Simulation summary

GGA-PBE gives ReSTe in F-43m a lattice constant a of 10.16 Å, a density of 8.757 g/cm³, a mean distance to the nearest neighbour of 2.505 Å, a shortest distance from Te to its first shell of neighbours of 2.823 Å and a longest distance from Te to its first shell of neighbours of 2.823 Å. In experiments on it, a = 10.044 Å (296 K, diffraction).